Computed values

At the DFT (PBEsol) level, ScNi2InN in P4/mmm, #123 shows an electronic density of states near the Fermi level (within about 0.2 eV) of 0.729 states/eV per atom, a G_H of 57.16 GPa, an aggregate Young's modulus Y (VRH) of 152.4 GPa, a C11 of 210.9 GPa, a C12 of 139.6 GPa and a C13 of 80.31 GPa. According to DFT (PBEsol), CsWSO6 in P312, #149 has a ΔH_f of -1.6 eV atom⁻¹. According to r²SCAN+D3(BJ), CH7In3O in P-1 has an electron band mass of 0.71 m_e. At the GFN1-xTB (tight binding) level, In5AlP5Sb in Pmm2, #25 (-2% uniaxial strain along [100]) shows an E_strain of 2.188 meV atom⁻¹ and a uniaxial stress (+ tensile, − compressive) of -1.311 GPa. At the DFT (r2SCAN) level, Co2MnGa in P4/mmm (started as P4/mmm (form 1)) shows a v_t (polycrystal) of 3.314 km s⁻¹ and a θ_D from the mean sound velocity of 482.4 K. In the lab, Co2MnGa (L21 full Heusler, Fm-3m) shows a Debye temperature of 360 K (single crystal, calorimetric, specific heat). According to DFT (PBEsol), K2LiGaF6 in Fm-3m (at 10 GPa) has a computed lowest direct band-gap energy E_dir of 7.077 eV. At the DFT (LDA) level, Cd3Hg2ZnTe6 in P3m1 shows a ΔH_f of -0.3 eV atom⁻¹. According to HSE06+D3, C10H14O4Pt in P-1, #2 has a volume per atom of 9 Å³/atom. In experiments on it, the volume is 9.54 Å³/atom (200 K, diffraction). At the LAK level, TaNi6Si in P4/mmm, #123 (remark: doubtful: it includes the strain energy of another functional's geometry) shows a ΔH_f of -0.2 eV atom⁻¹. According to DFT (PBEsol), CuSnSb2 in I-42d, #122 (-0.75% biaxial strain in the (001) plane) has an electronic density of states near the Fermi level (within about 0.2 eV) of 0.508 states/eV per atom, an E_strain of 0.334 meV atom⁻¹ and a mean in-plane normal stress in the tension-positive convention of -0.244 GPa. According to PBEsol+DMFT, Co8Mn3FeGa4 in Pm-3m has a largest paramagnetic-state d-shell local moment at long times of 3.270 μ_B and a largest unscreened (instantaneous) d-shell local moment of 3.486 μ_B. According to DFT (PBEsol), ordered BaHf0.5Zr0.5F6 in C222, #21 (+0.5% biaxial strain in the (100) plane) has a volume per atom of 15 Å³/atom. According to hybrid DFT (HSE06), ordered CuGa0.5Al0.5S2 in I-4, #82 (+3% uniaxial strain along [110]) has a computed electronic band gap of 2.6 eV. According to DFT (LDA), vanadium(IV) sulfide in Pa-3, #205 (remark: doubtful: this method may have relaxed the cell to another structure than the given one) has a maximum spin magnetic moment on a single atom of 1.230 μ_B, an energy relative to the 1T phase of 290.4 meV atom⁻¹, a G_H of 50.37 GPa and an aggregate Young's modulus Y (VRH) of 134.5 GPa. At the DFT (PBEsol) level, hawleyite (cadmium(II) sulfide) shows an electron band mass of 0.11 m_e. When CdS (wurtzite, P63mc) is measured, the electron mass is 0.21 m_e (300 K). According to DFT (PBEsol), ordered Cd0.2Zn0.8Se0.3S0.1Te0.6 in Pm, #6 has a ΔH_f of -0.5 eV atom⁻¹.